Calculated properties

MnFe5Ga4 (space group P4/mmm), +2.25% shear strain between [100] and [001] | LDA | calculated band gap: 0.0 eV
MnFeNi4Ga2 (space group P4/mmm), +3% uniaxial strain along [001] | SevenNet-0 (machine-learned potential) | energy relative to the unstrained cell: 1.361 meV/atom | uniaxial stress, positive in tension: 1.318 GPa
RbLaO2 (space group R-3m) | LDA | calculated band gap: 3.3 eV
Cs2MnF6 (space group P-3m1), -1% biaxial strain in the (0001) plane | PET-OMat-S (machine-learned potential) | energy relative to the unstrained cell: 0.587 meV/atom | mean in-plane stress, positive in tension: -0.486 GPa
Mg6Ir2Ag (space group P-3m1) | MS2 (remark: doubtful: it includes the strain energy of another functional's geometry) | formation energy: -0.2 eV/atom
Fe3Pt2PdNi6 (space group Pmm2) | r²SCAN | net magnetic moment: 1.3 μB/atom
WCoPt6 (space group Fmmm) | HSE06 (remark: doubtful) | formation energy: -0.3 eV/atom
Au5Zn3 (space group P4/mmm), +1.5% biaxial strain in the (001) plane | LDA | density of states within about 0.2 eV of the Fermi level: 0.235 states/eV per atom
IrNi5 (space group P-62m) | HSE06 | net magnetic moment: 0.8 μB/atom
PdBr2 (space group Pa-3) | HSE06 | density of states within about 0.4 eV of the Fermi level: 0.503 states/eV per atom
LiAg2TaSe4 (space group I-4), -4.5% uniaxial strain along [100] | r²SCAN | volume: 26 Å³/atom
Rb3KBe2Pb2 (space group Pm) | PET-OMAD-S (machine-learned potential) (remark: without LO-TO splitting) | highest zone-center phonon frequency: 545 cm-1
Mn2Pd3Ag4Au2 (space group C2/m), spins alternating (001) planes | HSE06 | net magnetic moment: 0.0 μB/atom
TiZrSnS6 (space group R-3), R-3 order with 0% unlike pairs | SevenNet-l3i5 (machine-learned potential) (remark: doubtful: it includes the strain energy of another functional's geometry) | formation energy: -1.0 eV/atom
Fe2AlB2 MAB phase, +3.6% uniaxial strain along [100], other dimensions held | MS-PBEl | net magnetic moment: 0.6 μB/atom; vs experiment: Fe2AlB2 (Cmmm): net moment = 0.48 μB/atom (at 2 K, by magnetometry, on a single crystal)
Cs3Li3As2 (space group R-3m) | HSE06 | calculated band gap: 1.7 eV
KNaSr2Cl6 (space group R3), -2.4% biaxial strain in the (10-10) plane, other dimensions held | OFR2 | mean electron effective mass: 0.45 m_e
K2GeBr6 (space group I4/m) | r²SCAN | formation energy: -1.3 eV/atom
PbTiO3 (space group Amm2) | WC | mean electron effective mass: 0.81 m_e
ScNbZr2Ti4As4 (space group Amm2) | PBEsol | volume: 17 Å³/atom
FeRhPtAu5 (space group Pmm2) | SOGGA | density of states within about 0.2 eV of the Fermi level: 0.660 states/eV per atom | spin polarisation near the Fermi level: -40.20 % | largest spin moment on one atom: 3.159 μB
MgGa2Te4 (space group I422), at 4 GPa | PBEsol | density of states within about 0.2 eV of the Fermi level: 0.108 states/eV per atom
AuIF6 (space group Fm-3m) | PBEsol (remark: doubtful) | mean distance to the nearest neighbour: 2.062 Å
HgB2C8N8 (space group P-3m1), at 1 GPa | rev-vdW-DF2 (remark: doubtful) | hole mass (harmonic mean over directions): 3.876 m_e